At the optB88-vdW level, a (110)-oriented surface of zinc-blende SiC (d_slab = 15.4 Å, hydrogen termination) shows an E_vac − E_VBM of 5.30 eV. At the rVV10 level, a tantalum-for-molybdenum substitution (next to 6 S) in trigonal Mo3CrS4Se4 (P3m1) (1/9 substitution) (remark: doubtful) shows a total spin magnetic moment of the cell of 0.250 μ_B and a maximum site-projected spin moment of 0.062 μ_B. At the PBE+D3 level, a sheet of CdGeI6 (P312) (3 layers) shows an E_vac − E_VBM of 5.97 eV. At the PBE level, a (100)-oriented surface of orthorhombic Ga2NP (Pmn2_1) (film thickness 3.5 Å) shows an E_vac − E_VBM of 5.44 eV. At the MACE-MPA-0 (machine-learned potential) level, Sc3BiO6 (R3) shows a single-crystal elastic constant C44 of 64.21 GPa, a Poisson's ratio (Voigt–Reuss–Hill average) of 0.308, a polycrystalline longitudinal sound velocity of 6.437 km/s, a speed of sound (shear waves, polycrystal) of 3.389 km/s and an elastic Debye temperature θD of 478.5 K. At the LDA level, an antimony-for-tungsten substitution in hexagonal WMoS4 (P-6m2) (1/4 substitution) shows a calculated widest band gap in the vicinity of the Fermi level of 0.370 eV and a calculated highest occupied to lowest unoccupied eigenvalue gap of 0.000 eV. When undoped WMoS4 (alloy, P63/mmc) is measured, the band gap is 1.4 eV (photoluminescence at ambient conditions). According to PBEsol, the (100) surface of HfZrTi2N2 (Cmmm) (7.0 Å film) has an average DOS within approximately ±0.2 eV of the Fermi level of 0.695 states/eV per atom. According to r2SCAN+D3(BJ), a bismuth-for-selenium substitution in rhombohedral Sn2S3Se (R-3m) (1/4 substitution) (remark: doubtful) has a substitution energy of 1.91 eV. At the MACE-MPA-0 (machine-learned potential) level, hexagonal YMn6SnGe5 (P-6m2) shows a bulk modulus B of 103 GPa. At the TPSS level, a (11-20)-oriented surface of trigonal In2GaAlN4 (P3m1) (film thickness 6.7 Å) shows an E_vac − E_VBM of 5.40 eV. At the LDA level, a neutral zinc-on-phosphorus antisite defect in tetragonal LiZnPS4 (I-4) (35-atom supercell, elemental reference states) shows a defect formation enthalpy ΔHf of 3.46 eV. According to PBE, a (110)-oriented surface of bcc Au (film thickness 7.0 Å) has a surface energy of 0.78 J m-2. Measurements on Au (Fm-3m) find a mean surface energy of 1.41 J/m² (at melting point, in vacuum, zero creep). At the rev-vdW-DF2 level, a sheet of CoMoS2Se2 (Cm) (1 layer) shows a formation energy from the elements of -0.40 eV per atom. At the PET-OMAD-S (machine-learned potential) level, a neutral beryllium-on-tantalum antisite defect in tetragonal BeTa2 (I4/mcm) (in the tantalum-rich limit, using a cell of 24 atoms) shows a defect formation enthalpy ΔHf of 2.06 eV. At the PBEsol level, a (11-20)-oriented surface of trigonal GaAl2As2Sb (P3m1) (film thickness 6.2 Å) shows a surface energy of 0.69 J m-2. At the PBEsol level, Au substituting for Ni (site 5 of 5) in Fe3Co4Ni5 (Pm) (10% Au) shows an average DOS within approximately ±0.4 eV of the Fermi level of 0.874 states/eV per atom, a spin polarization P close to the Fermi level of -47.66 %, a total spin magnetic moment of the cell of 33.98 μ_B and a maximum site-projected spin moment of 2.713 μ_B.